Computed values

Task: estimate the DFT (r2SCAN) result for Pb2CGe (Pmn21).
Answer: density of states within about 0.2 eV of the Fermi level 0.130 states/eV per atom

Q: What does DFT-PBEsol give for wurtzite SiC?
A: The lattice constant a is 3.078 Å, the lattice constant c is 5.051 Å, the density is 3.214 g/cm³ and the mean distance to the nearest neighbour is 1.884 Å.
Experimentally, SiC (P63mc) has a = 3.08 Å (2H, approximate value) and a density of 3.2 g/cm³ (2H wurtzite, single crystal, X-ray density, X-ray diffraction).

Q: What does DFT (LDA) give for TaGe (F-43m)?
A: The volume is 23.6 Å³ per atom.

Task: estimate the DFT-PBEsol result for ordered TiSe0.5S0.5 (Pmm2) (remark: doubtful).
Answer: density of states within about 0.2 eV of the Fermi level 0.197 states/eV per atom

Task: estimate the PBE+D3(BJ) result for W2Mo2S7Se (Cm) (under uniaxial strain of +1% in the [001] direction, other dimensions fixed).
Answer: mean distance to the nearest neighbour 2.415 Å, shortest distance from S to its first shell of neighbours 2.401 Å and longest distance from S to its first shell of neighbours 2.421 Å

Q: What does DFT (r2SCAN) give for GeC5Si2 (Cm) (+1% uniaxial strain along [100])?
A: The lattice constant a is 9.963 Å, the lattice constant b is 2.989 Å, the lattice constant c is 5.216 Å, the density is 4.095 g/cm³, the mean distance to the nearest neighbour is 1.749 Å and the shortest distance from C to its first shell of neighbours is 1.581 Å.

Task: estimate the rev-vdW-DF2 result for In2Al2P3Sb (Amm2) (Ima2 order).
Answer: volume 25.7 Å³ per atom

Q: What does DFT-PBE give for W2MoSi6 (C222) (shear strain of +2.25% between the [100] and [001] directions)?
A: The calculated band gap is 0.00 eV.

Q: What does MACE-MPA-0 (machine-learned potential) give for NiAl (R-3m)?
A: The energy of formation is -0.17 eV per atom.
Measurements on NiAl (Pm-3m) find a formation enthalpy of -118 kJ/mol.

Q: What does PET-MAD-S 1.6 (machine-learned potential) give for Ta3Nb3AsP5 (Cm) (-2.4% uniaxial strain along [001])?
A: The volume is 16.0 Å³ per atom.

Q: What does DFT-PBEsol give for V2SnSiH2 (Pmm2)?
A: The density is 6.264 g/cm³, the mean distance to the nearest neighbour is 2.066 Å, the lattice constant a is 3.221 Å, the lattice constant b is 3.662 Å, the lattice constant c is 5.634 Å and the mean distance from the Si site to its 12 nearest neighbours is 2.586 Å.

Q: What does DFT (r2SCAN) give for TlNiTi3O8 (Cm)?
A: The net moment is 0.00 μB per atom.

Q: What does PET-OMat-S (machine-learned potential) give for Au5Sn (R32) ((0001) plane strained biaxially by +1.5%)?
A: The volume is 19.1 Å³ per atom.
Experiment gives unstrained Au5Sn (R32) a volume of 17.88 Å³/atom (diffraction).

Q: What does PBE+D3(BJ) give for beta-AgBiSe2 (remark: doubtful: the gap is so narrow that the bands may be crossed or inverted)?
A: The calculated band gap is 0.13 eV.
Experimentally, AgBiSe2 (P-3m1) has a band gap of 0.6 eV (at an unstated temperature).

Task: estimate the DFT-PBE result for B20 RuGe ((111) plane strained biaxially by +2%).
Answer: volume 15.0 Å³ per atom

Task: estimate the DFT (r2SCAN) result for Hf2ZrNbO8 (P-4m2) (-1.5% uniaxial strain along [110]).
Answer: volume 10.9 Å³ per atom

Task: estimate the DFT-PBE result for TiGe3O8 (Pmmm).
Answer: density 5.438 g/cm³, mean distance to the nearest neighbour 1.914 Å, lattice constant a 2.913 Å, lattice constant b 6.418 Å, lattice constant c 6.432 Å and mean distance from the Ti site to its 6 nearest neighbours 1.955 Å

Task: estimate the rVV10 result for MnBr2 (C2/m).
Answer: volume 26.8 Å³ per atom

Q: What does DFT (r2SCAN) give for NaBa3N (P63/mmc) (+4.5% shear strain between [0001] and [1-100]) (remark: doubtful: the cell may not be fully relaxed)?
A: The shortest distance from Na to its first shell of neighbours is 4.271 Å and the longest distance from Na to its first shell of neighbours is 4.612 Å.

Task: estimate the PBE+D3(BJ) result for ZrSnTe4 (P2/m) (under uniaxial strain of +3% in the [001] direction, other dimensions fixed).
Answer: mean distance to the nearest neighbour 2.917 Å, shortest distance from Te to its first shell of neighbours 2.895 Å and longest distance from Te to its first shell of neighbours 3.083 Å

Q: What does DFT-PBEsol give for Mg3NF3 (Pm-3m)?
A: The volume is 10.7 Å³ per atom.
Measurements on it find a volume of 10.71 Å³/atom (diffraction).

Q: What does PET-MAD-S 1.6 (machine-learned potential) give for ordered Cs0.5Rb0.5Br (R-3m)?
A: The elastic constant C44 is 10.36 GPa, the Poisson's ratio (Hill average) is 0.264, the longitudinal speed of sound in a polycrystal is 2.399 km/s, the transverse speed of sound in a polycrystal is 1.358 km/s and the elastic Debye temperature is 126.3 K.

Q: What does DFT-PBEsol give for LiNbF3 (P63/mmc)?
A: The density of states within about 0.2 eV of the Fermi level is 1.227 states/eV per atom, the shear modulus (Hill average) is 6.75 GPa, the Young's modulus (Hill average) is 19.41 GPa, the elastic constant C11 is 56.45 GPa, the elastic constant C12 is 44.36 GPa and the elastic constant C13 is 39.38 GPa.

Task: estimate the DFT-PBE result for KSn4P3O12 (R3c) ((0001)-plane biaxial strain: +2.4%, cell clamped out of plane) (remark: doubtful: the cells may differ in a second way, such as a distortion that only some of them made, so their differences needn't come from the stated change).
Answer: mean distance to the nearest neighbour 1.747 Å, shortest distance from O to its first shell of neighbours 1.557 Å and longest distance from O to its first shell of neighbours 1.557 Å

Q: What does PBE+D3(BJ) give for ordered W0.75Mo0.25Se2 (Pmm2) ((010) plane strained biaxially by +1.5%) (remark: doubtful)?
A: The mean electron mass is 0.73 electron masses.

Q: What does SevenNet-0 (machine-learned potential) give for tetragonal PdO (P42/mmc) (remark: without LO-TO splitting)?
A: The top optical phonon is 440 cm⁻¹.
In the lab, it shows a highest zone-centre phonon of 651 cm⁻¹ (B1g, highest of Raman-active modes only, Raman scattering).

Task: estimate the GW (G₀W₀@PBE) result for ordered AlP0.5As0.5 (P3m1) (uniaxial strain ∥ [0001]: -1%).
Answer: calculated band gap 2.39 eV

Task: estimate the DFT-PBE result for La2LuAlO6 (R-3).
Answer: hole mass (harmonic mean over directions) 1.504 m_e

Q: What does PBE+D3(BJ) give for CuScCl4 (P2/m)?
A: The calculated smallest direct gap is 0.509 eV.

Q: What does PBEsol+D3 give for CuSbOS (R3m)?
A: The calculated band gap is 0.53 eV.

Task: estimate the DFT-PBE result for ordered Zr0.5Ti0.5C (P-6m2).
Answer: energy of formation -0.75 eV per atom

Task: estimate the PW91 result for a sheet of Ca2FeO3Cl (-2% biaxial strain in its plane).
Answer: work function 4.71 eV